[r²SCAN+rVV10] ordered Ga0.8Al0.2P0.4As0.6 (space group Imm2, no. 44): strong-absorption edge at α = 10 × 10⁴ cm⁻¹ = 2.568 eV, reflectivity R(λ = 589 nm) = 32.97 %, n at 589 nm = 3.694, n at 193 nm = 1.434, extinction coefficient κ (λ = 193 nm) = 2.902
[vdW-DF2] Mo2SSe3 (space group Cm), at 1.5 GPa: calculated Eg = 0.0 eV
[EV93] ordered Ga0.5Al0.5P0.5As0.5 (space group Pmm2, no. 25), at 1.5 GPa: mean high-frequency relative permittivity = 8.961, polarization-averaged long-wavelength refractive index = 2.994
[PET-OMat-S (machine-learned potential)] ZrNiSi (space group P-62m): B0 = 151 GPa
[r2SCAN] lead tin niobium oxide Pb3SnNb2O9 (space group P4/mmm, no. 123), at 1.5 GPa: lattice parameter along the a axis = 4.054 angstrom, c-axis lattice parameter = 12.19 angstrom, density = 8.868 g/cm3, mean NN distance = 2.189 angstrom, average distance from the Nb site to its 6 nearest neighbors = 2.027 angstrom
[r2SCAN] dolomite-type Mg0.5Cd0.5CO3: B0 = 114 GPa
[LDA] Mg2GaAl2 (space group P2/m): average volume per atom = 18 Å³/atom
[LAK] Cu2SbSn (space group Cmmm, no. 65): average DOS within approximately ±0.2 eV of the Fermi level = 0.377 states/eV per atom, average Fermi velocity = 10.68 10⁵ m/s
[GLLB-SC] Al2SSe2 (space group Cc, no. 9), -1% uniaxial strain along [001]: direction-averaged hole mass mh (harmonic mean) = 0.917 m₀
[r2SCAN] zinc monoxide (space group P3m1, no. 156), -2.4% uniaxial strain along [11-20]: average volume per atom = 12 Å³/atom; vs measured: unstrained ZnO (P63mc): volume 11.90 Å³/atom (298 K, diffraction)
[PET-OMAD-S (machine-learned potential)] BeAg2SiS4 (space group P1): heat of formation = -0.5 eV per atom
[HLE17] AlBNAs (space group P3m1, no. 156): average DOS within approximately ±0.4 eV of the Fermi level = 0.156 states/eV per atom
[MACE-MPA-0 (machine-learned potential)] uranium cobalt silicide UCo5Si3 (space group P4/mmm, no. 123), +0.75% biaxial strain in the (001) plane: ΔE vs. the undeformed cell = 0.690 meV per atom, ⟨σ∥⟩ (tension positive) = 1.159 GPa
[HSE06] intermetallic Mo3Pt5 (space group Pmm2, no. 25), +2.4% uniaxial strain along [100]: average DOS within approximately ±0.2 eV of the Fermi level = 0.623 states/eV per atom
[PBEsol] samarium nickel antimonide SmNi2Sb2 (space group I4/mmm, no. 139) (remark: not the ground state): heat of formation = -0.6 eV per atom
[Stillinger-Weber (force field)] ordered Hg0.4Cd0.6Te (space group R3m, no. 160), -1% biaxial strain in the (11-20) plane: ΔE vs. the undeformed cell = 1.528 meV per atom, ⟨σ∥⟩ (tension positive) = -0.729 GPa